{"compound": "HfS8W3", "space_group": "P-6m2", "method": "vdW-DF2", "electronic DOS in a window of about ±0.4 eV centered on the Fermi energy [states/eV per atom]": 0.102}
{"compound": "(001) MoW surface", "space_group": "Imma", "system": "8.9 Å film", "method": "PBE", "electronic DOS in a window of about ±0.2 eV centered on the Fermi energy [states/eV per atom]": 0.871}
{"compound": "Hf2Sn2Te3SSe4", "space_group": "P1", "method": "PET-OMat-S (machine-learned potential)", "formation energy per atom [eV/atom]": -0.5}
{"compound": "C2NbSi", "space_group": "R3m", "system": "Al atom occupying a Si lattice site, 25% Al", "method": "BLYP", "electronic DOS in a window of about ±0.4 eV centered on the Fermi energy [states/eV per atom]": 0.367}
{"compound": "Mg2GeSiN4", "space_group": "Pc", "method": "r2SCAN", "formation energy per atom [eV/atom]": -1.1}
{"compound": "(010) MgPbS2 surface", "space_group": "Pmmn", "system": "11.4 Å film", "method": "r2SCAN", "E_surf [J/m^2]": 0.1}
{"compound": "ilmenite-type NaNbO3", "space_group": "R-3", "method": "PBE", "density ρ [g/cc]": 4.103, "mean nearest-neighbour (NN) spacing [Å]": 1.997, "a-axis lattice constant [Å]": 5.382, "c [Å]": 15.86, "Na–neighbour distance averaged over the 6 closest atoms [Å]": 2.445, "observed": "a = 5.343, c = 15.649 Å (time-of-flight powder neutron diffraction); NaNbO3 (orthorhombic, Pbcm): density 4.55 g/cm³"}
{"compound": "CdZn2In2O6", "space_group": "R3m", "method": "MACE-MPA-0+D3(BJ) (machine-learned potential)", "Hill-averaged shear modulus GH [GPa]": 33.72, "Hill-averaged Young's modulus [GPa]": 93.11, "C11 [GPa]": 189.5, "C12 [GPa]": 126.5, "C13 [GPa]": 86.90, "C33 [GPa]": 193.6}
{"compound": "MnVCS", "space_group": "P3m1", "system": "N substituting for C (next to 6 V), 12.5% N", "method": "PBE", "electronic DOS in a window of about ±0.4 eV centered on the Fermi energy [states/eV per atom]": 0.715, "spin polarization near the Fermi level [%]": 4.37, "cell spin magnetic moment [μ_B]": 14.33, "highest spin moment of any atom [μ_B]": 2.188}
{"compound": "Ge2Sb2Se5", "space_group": "Cm", "method": "MACE-MPA-0 (machine-learned potential)", "formation energy per atom [eV/atom]": -0.2}
{"compound": "Li2HCl", "space_group": "R-3m", "system": "(11-20) surface, 11.6 Å film", "method": "r2SCAN", "CBM depth below vacuum [eV]": 1.4}
{"compound": "C3Hf3N2NbZr", "space_group": "Imm2", "method": "PBEsol", "cell volume per atom [A^3/atom]": 12}